First-principles data

Q: What does DFT (PBEsol) give for A15 AuNb3 (-1.2% biaxial strain parallel to (001))?
A: The volume is 17 Å³ per atom.
In the lab, unstrained AuNb3 (Pm-3n) shows a volume of 17.66 Å³/atom (diffraction).

Q: What does PET-OMAD-S (machine-learned potential) give for Al5Cu2Ta (I4/mmm, no. 139) (at 6 gigapascals)?
A: The volume is 14 Å³ per atom.

Task: estimate the DFT (PBEsol) result for Au3BiNa2PRb (R3m, no. 160).
Answer: calculated smallest direct gap 0.263 eV

Task: estimate the hybrid DFT (HSE06) result for KNbO3 (P4mm) (-1% biaxial strain in the (110) plane).
Answer: calculated band gap 3.0 eV

Q: What does PBEsol+DMFT give for FeMnNi5Pt (P4/mmm, no. 123)?
A: The largest lasting moment of a d shell in the paramagnet is 3.514 μB and the largest instantaneous moment of a d shell is 3.683 μB.

Task: estimate the DFT (PBEsol) result for Ba2BiCu4Sn3 (P-4m2, no. 115) (with the lattice vectors of Ba2Pd4Sn3Bi).
Answer: calculated band gap 0.0 eV

Q: What does hybrid DFT (HSE06) give for KZrTe2 (R3m)?
A: The formation energy is -1.1 eV per atom.

Q: What does DFT (PBEsol) give for BaIn (I4/mmm, no. 139)?
A: The density is 5.936 g/cm³, the mean distance to the nearest neighbour is 3.322 Å, the lattice constant a is 7.871 Å, the lattice constant c is 9.109 Å and the shortest distance from In to another atom is 3.104 Å.

Q: What does DFT (r2SCAN) give for Al3BNP3 (Cm, no. 8) (+2% (010) biaxial strain, out-of-plane dimension fixed)?
A: The calculated smallest direct gap is 0.343 eV.

Task: estimate the rVV10 result for HfTiZr4Sn4 (P4/m).
Answer: density of states within about 0.2 eV of the Fermi level 0.937 states/eV per atom

Task: estimate the DFT (r2SCAN) result for Ir3O8Ru (Immm, no. 71) (-2% biaxial strain parallel to (100)).
Answer: density of states within about 0.4 eV of the Fermi level 0.444 states/eV per atom, energy relative to the unstrained cell 13.85 meV/atom and mean in-plane stress, positive in tension -10.40 GPa

Q: What does PET-OMat-S (machine-learned potential) give for an isolated sheet of NbSe4Sn (ε_biax = +1% in plane)?
A: The energy relative to the unstrained cell is 1.650 meV/atom and the mean in-plane stress, positive in tension is 0.604 N/m.